Calculations on Ca2Sc2Sn2O [I4/mmm, #139] with Boltzmann equation in r2SCAN (remark: without scattering by electrons; metallic, and in good metals electrons carry most of the heat; the lattice part leaves out scattering by electrons, so may be too high) yield a κ_L anisotropy (max/min) at 300 K from the r²SCAN phonon BTE of 3.58, a minimum over directions of the lattice thermal conductivity κ_l at 300 K from r2SCAN Boltzmann transport of 1.99 W/m-K, a directionally averaged lattice thermal conductivity κ_L at 300 K from the r2SCAN phonon BTE of 5.41 W/m-K and a r2SCAN orientationally averaged lattice thermal conductivity κ_lat for 20 nm grains at 300 K of 2.47 W/m-K.

With an optimally tuned hybrid with spin-orbit coupling, we obtain for monoclinic ZrO2 [P21/c, #14] a calculated band gap E_g of 5.75 eV. When ZrO2 (P21/c) is measured, the band gap is 5.5 eV.

Calculations on the (112) surface of La5AsS4 [I4/mmm] with r²SCAN yield an E_surf of 0.79 J/m2.

With r2SCAN, quasi-harmonic to first order, we obtain for TiNb3B8 [P6/mmm, #191] a mean linear thermal expansion coefficient at 300 K from r2SCAN of 5.8 ppm/°C, a mean α_L (r²SCAN, 300–1000 K) of 7.63 ppm/°C, a Grüneisen γ (300 K, r²SCAN) of 1.64 and an isochoric temperature derivative of pressure at 300 K from r2SCAN of 4.81 MPa/K.

Calculations on Ni3InGe2 [P6/mmm, #191] with r²SCAN yield a mean imaginary relative permittivity ε″ due to interband transitions in the 800–2500 nm range of 35.4, an average C_abs/V of a small sphere in water (λ = 700–1350 nm) of 4.5 μm² per μm³ and an average C_abs/V of a small sphere in water (λ = 400–700 nm) of 21.6 μm² per μm³.

With r²SCAN, we obtain for the (10-11) surface of Mg2CoZn3 [R-3m] an E_surf of 1.32 J/m2.

With r²SCAN, we obtain for Ce2Pt3Al5 [Cmc21] a bulk modulus of 115 GPa.

With r²SCAN, we obtain for Ba3Lu2In2O9 [R32, #155] a highest piezoelectric coupling k² for thickness-shear vibration of 0.9 %.

With strained cells' stresses (r2SCAN+rVV10), we obtain for AgGaSnSe4 [I-4] a longitudinal modulus C_L as entered in AMSET of 56 GPa.

With r2SCAN+rVV10, we obtain for the (01-18) face of CuSiAsS [R3m, #160] (remark: may be polar) an E_surf of 0.87 J/m2.

With r²SCAN, we obtain for Zr2CoGa8 [P4/mmm, #123] a current spin polarization P (majority minus minority) of 0.00 %, a smallest principal value of the plasma frequency tensor of 3.31 eV, a largest principal plasma frequency of 5.61 eV, a product of bulk resistivity and electron mean free path of 14.0 10⁻¹⁶ Ω m², a resistivity–mean free path product along the most favorable axis of 11.3 10⁻¹⁶ Ω m² and a resistivity × electron MFP, worst axis of 26.5 10⁻¹⁶ Ω m².

Calculations on Tb7MnI12 [R-3] with r²SCAN yield a modulus of rigidity of 13 GPa and a Young's modulus of 31 GPa.

Calculations on CuAu-ordered Ga0.5Al0.5As [P-4m2, #115] (carriers: both) with PBEsol, with HSE06's band energies yield a momentum scattering time of holes of 76 fs, a thermopower magnitude at a hole density of 10¹⁸ cm⁻³ from the same model of 410 μV/K, a relative contribution of acoustic modes to the resistivity of holes, to the nearest 5% of 20 %, a density of states effective mass m*_d of holes from HSE06 bands of 0.59 m_0 and an ambipolar electron-hole mobility of 451 cm²/(V s).

Calculations on the (11-26) face of MgHg2Cd2Te5 [R3m, #160] with r2SCAN+rVV10 (remark: perhaps lowered by a distortion) yield an E_surf of 0.41 J/m2.

With r²SCAN, we obtain for the (10-1) face of CaMg3GeN4 [Cm, #8] an E_surf of 1.43 J/m2.

Calculations on Cu2TiTe3 [C2/m] with r2SCAN+rVV10 yield a light transmittance τ_v of a layer of thickness 10 nm under daylight illumination of 31 %, a Q_LSP (−ε′/ε″) at 633 nm of 0.00, a reflectivity at 633 nm of 43 % and a polarization contrast in reflectance at 633 nm of 2 points.